First-principles data

BaCO$_3$ (space group No. 160)
functional: DFT-r2SCAN
B$_0$: 47 GPa
lab value: BaCO3 (Pnma): bulk modulus = 50.4 GPa (high-pressure X-ray diffraction)

Cu$_3$MgLa$_2$Ge$_4$ (space group No. 115)
functional: DFT-r2SCAN
unscreened free-carrier plasma energy ħω_p: 3.65 eV
lowest principal unscreened plasma frequency: 2.76 eV
lowest plasmon excitation energy: 14.24 eV
solar-weighted absorptance of an optically thick sample: 45 %
T$_{vis}$ of a 10 nm film: 24 %
hyperbolic bandwidth: 0.00 eV

(NH$_4$)$_2$FeF$_5$·H$_2$O (space group No. 60)
functional: r2SCAN+U+rVV10
V$_{zz}$(O): -13.2 ×10²¹ V/m²
η$_Q$(O): 0.57
magnitude of C$_Q$(O): 8.17 MHz
highest O NQR frequency: 2.32 MHz

PbZnSn2Cl8 (space group P-1)
functional: r2SCAN+rVV10 shifted to the HSE06 gap
refractive index for 589 nm light polarised at an angle of 42° to the b-axis: 2.17
refractive index at 589 nm for light polarized at 40° to a: 2.20
refractive index at 589 nm at 28° to the c axis: 2.32

NaInI2 (space group R3m)
functional: r2SCAN+rVV10 shifted to the HSE06 gap
energy at which direct absorption first reaches 1 per micrometre: 3.25 eV
calculated absorption onset relative to the band gap: 0.59 eV
energy at which direct absorption first reaches 10 per micrometre: 3.32 eV
direct contribution to the absorption coefficient at 589 nm: 0.00 per μm
limiting efficiency of a 0.5-micrometre-thick solar cell based on the direct absorption spectrum: 2.2 %

MgCsPS$_4$ (space group No. 11)
functional: r2SCAN+rVV10
CBM effective mass: 0.71 mₑ

TaNbVMo (space group F-43m)
functional: DFT-r2SCAN
average spin moment m$_s$ per V site including the moments it induces: 1.6 Bohr magnetons

Sn$_3$Ce (space group No. 221)
functional: DFT-r2SCAN
logarithmic derivative of the magnetic moment with respect to volume: 0.90
bulk modulus B: 57.7 GPa
lab value: bulk modulus = 54 GPa

Cu$_3$La$_3$As$_4$ (space group No. 220)
functional: DFT-r2SCAN
bandgap (r2SCAN, SOC not included): 0.72 eV

VMgP$_2$O$_7$ (space group No. 5)
functional: r2SCAN+U shifted to the HSE06 gap
energy at which direct absorption first reaches 1 per micrometre: 4.58 eV
calculated absorption onset relative to the band gap: 0.36 eV
energy at which direct absorption first reaches 10 per micrometre: 7.99 eV
direct contribution to the absorption coefficient at 589 nm: 0.00 per μm
limiting efficiency of a 0.5-micrometre-thick solar cell based on the direct absorption spectrum: 0.0 %

WTaCa$_2$O$_6$ (space group No. 14)
functional: r2SCAN+U
magnitude of m$_s$(W) with SOC: 1.40 Bohr magnetons

C4H13N3NiO6V2 (space group P-1)
functional: r2SCAN+rVV10
average QTAIM atomic volume of N: 11.6 Å^3
average QTAIM atomic volume of H: 5.4 Å^3
average QTAIM atomic volume of Ni: 8.8 Å^3
average QTAIM atomic volume of V: 7.7 Å^3
average QTAIM atomic volume of C: 7.8 Å^3
average QTAIM atomic volume of O: 17.2 Å^3

ZrGa$_2$F$_6$ (space group No. 12)
functional: DFT-HSE06
calculated electronic band gap: 2.73 eV

SnTiSe$_3$ (space group No. 11)
functional: r2SCAN+rVV10
wavelength at the reflectance minimum: 580 nm
R at the reflectance dip: 32 %

GdLiFr$_2$I$_6$ (space group No. 225)
functional: r2SCAN+rVV10
net magnetic moment μ: 0.70 μ_B/atom

CuAu3 (space group Pm-3m)
functional: DFT-r2SCAN
average Bader charge of Cu: 0.42 e
average Bader charge of Au: -0.14 e